Compound; Space group; Theory; Shear modulus [GPa]; Young's modulus [GPa]; Poisson ratio; Density [g/cm³]; Hydrostatic bulk modulus [GPa]; Universal anisotropy index; lab value
CuHg₂BSe₄; No. 82; DFT (r2SCAN); 24.6; 65.8; 0.34; 7.32; 66.4; 0.76; -
BiMnIn₂S₆; No. 2; DFT (r2SCAN); 20.0; 53.7; 0.34; 4.73; 55.6; 1.3; -
WPt₄; No. 87; DFT (r2SCAN); 114; 304; 0.33; 21; 297; 0.55; -
CrP₂O₇; No. 4; r2SCAN+U; 45.5; 112; 0.23; 3.04; 61.2; 2.5; -
HfZrIrCu; No. 216; DFT (r2SCAN); 42.8; 118; 0.39; 12.6; 172; 0.12; -
FePd₈Al₂; No. 12; DFT (r2SCAN); 49.1; 134; 0.37; 10; 172; 1.9; -
GaSbS₃; No. 62; r2SCAN+rVV10; 16.2; 39.9; 0.23; 4.20; 22.2; 2.9; -
hexagonal lithium cadmium borate; -; DFT (r2SCAN); 29.6; 80.6; 0.36; 4.56; 94.7; 3.8; density 4.5 g/cm³ (hexagonal, single crystal)
Ba₃Cu₂Sn₄; No. 12; DFT (r2SCAN); 24.8; 62.3; 0.26; 5.85; 41.3; 0.14; -
defect chalcopyrite zinc selenogallate; No. 82; DFT (r2SCAN); 27.6; 68.6; 0.24; 5.10; 44.3; 0.82; "density 5.21 g/cm³ (defect chalcopyrite, structure uncertain); ZnGa2Se4 (defect stannite, I-42m): bulk modulus 47 GPa (powder, 300 K, high-pressure X-ray diffraction)"
In₂CrVO₆; No. 146; r2SCAN+U; 65.8; 177; 0.35; 6.37; 190; 0.64; -
Ca₂IrSi; No. 160; r2SCAN+rVV10; 14.1; 37.9; 0.34; 4.54; 34.3; 3.9; -